DFT results

zinc blende CdS (space group F-43m, cubic), under an applied pressure of 4 GPa by HSE06@PBE → calculated lowest direct bandgap 2.166 eV [measured: CdS (sphalerite, F-43m) at ambient pressure: band gap 2.4 eV]
PbSnSTe (space group Cm) by WC (remark: doubtful: it includes the strain energy of another functional's geometry) → E − E(R3m ordering) 0.452 meV atom⁻¹
NiAs-type CrTe, under uniaxial strain of -1% in the [11-20] direction by DFT (PBEsol) → net spin moment 1.7 μB/atom [measured: unstrained CrTe (P63/mmc): saturation moment per atom 1.2 μB (extrapolated to 0 K)]
cubic PbLa3 (space group Pm-3m, cubic) by r2SCAN meta-GGA → ρ_calc 7.908 g/cm3, average nearest-neighbor distance 3.591 Å, lattice constant a 5.079 Å, Pb-site bond length averaged over the 12 nearest neighbours 3.591 Å
monoclinic MnMgO2 (space group Cm, monoclinic) by rigid-ion Morse (force field) (remark: doubtful: it relaxed to a cell whose proportions differ from the given one's by over 8%) → Debye temperature Θ_D from the average sound velocity 350.0 K
cubic BiNiLu (space group F-43m, cubic), cell parameters taken from LuNiSb by PBE+U → bulk modulus 111 GPa
orthorhombic Cu3AgO2 (space group Cmce, orthorhombic), (001)-plane biaxial strain: -1% by r2SCAN meta-GGA → lattice constant a 5.725 Å, lattice parameter b 6.773 Å, c lattice constant 8.773 Å, ρ_calc 6.453 g/cm3, average nearest-neighbor distance 1.884 Å, shortest O–neighbor distance in the first coordination shell 1.823 Å
LaCrO3 (space group R-3c) by PBE+U → net spin moment 0.0 μB/atom
monoclinic NbGaSe4 (space group P2/m, monoclinic), (100)-plane biaxial strain: +0.8% by DFT (PBEsol) → DOS near E_F (about ±0.2 eV) 0.371 states/eV per atom
HgZnSSe (space group R3m), -3.6% uniaxial strain along [0001] by r2SCAN meta-GGA → volume 24 Å³ per atom
cubic YC6 (space group Pm-3m, cubic) by DFT (PBEsol) → DOS near E_F (about ±0.2 eV) 0.220 states/eV per atom
monoclinic AlScYN3 (space group Cm, monoclinic), +3% strain along the [010] axis, no transverse cell relaxation by DFT (PBEsol) → hole conductivity effective mass (directional harmonic mean) 0.426 m₀, elastic strain energy 11.18 meV atom⁻¹, stress along the uniaxial loading direction (positive for tension) 10.53 GPa
orthorhombic AgLiGeO3 (space group Pmm2, orthorhombic) by DFT (PBE) → E_form -1.3 eV/atom
trigonal Ni2Ir2GeSi (space group P3m1, trigonal) by PET-OMat-S (machine-learned potential) (remark: without LO-TO splitting) → top zone-centre optical mode 364 cm^-1
orthorhombic SnSiO4 (space group Cmmm, orthorhombic), under an applied pressure of 3 GPa by DFT (PBE) → electron effective mass 0.29 m₀
rhombohedral Ta2LiNaO6 (space group R3, rhombohedral), under uniaxial strain of -1.5% in the [11-20] direction by PET-OMAD-S (machine-learned potential) → elastic strain energy 1.564 meV atom⁻¹, stress along the uniaxial loading direction (positive for tension) -2.945 GPa
orthorhombic MoWS4 (space group Pmma, orthorhombic) by HSE06 hybrid DFT → calculated energy gap 1.3 eV [measured: MoWS4 (alloy, P63/mmc): band gap 1.4 eV (photoluminescence at ambient conditions)]
hexagonal FeCa3N3 (space group P63/m, hexagonal) by revPBE → DOS near E_F (about ±0.4 eV) 0.285 states/eV per atom, largest single-site spin moment (m_max) 1.605 μB
tetragonal Hg2KRbF6 (space group P4/mmm, tetragonal) by DFT (PBEsol) (remark: doubtful) → hole conductivity effective mass (directional harmonic mean) 0.815 m₀
orthorhombic BiAuH4 (space group Cmmm, orthorhombic), under an applied pressure of 6 GPa by PBE+D3(BJ) → DOS near E_F (about ±0.2 eV) 0.207 states/eV per atom
rhombohedral Cu3K3As2 (space group R-3m, rhombohedral), (0001)-plane biaxial strain: +1.5% by r2SCAN meta-GGA → lattice constant a 5.830 Å, c lattice constant 20.31 Å, ρ_calc 3.814 g/cm3, average nearest-neighbor distance 2.760 Å, shortest K–neighbor distance in the first coordination shell 3.337 Å, maximum first-shell bond length around potassium 3.800 Å
Zr2Si3C3Sn2 (space group P3m1), at 2 GPa by PET-OMAD-S (machine-learned potential) → volume 16 Å³ per atom
cubic NbN (space group Fm-3m, cubic) by DFT-LDA → Fermi velocity averaged over the Fermi surface 9.123 10⁵ m/s, modulus of rigidity (Hill average) 144.0 GPa, aggregate Young's modulus Y (VRH) 380.2 GPa, elastic stiffness c11 755.8 GPa, elastic stiffness c12 150.9 GPa, elastic stiffness c44 83.13 GPa [measured: shear modulus 165 GPa (Voigt average of elastic constants measured by neutron scattering), Young's modulus 400 GPa (sound velocity), C11 608 GPa (295 K, neutron scattering), C12 134 GPa (295 K, neutron scattering), C44 117 GPa (295 K, neutron scattering)]
4H-SiC (space group P63mc, hexagonal) by DFT (PBEsol) → volume 10 Å³ per atom [measured: SiC (R3m): volume 10.33 Å³/atom (diffraction)]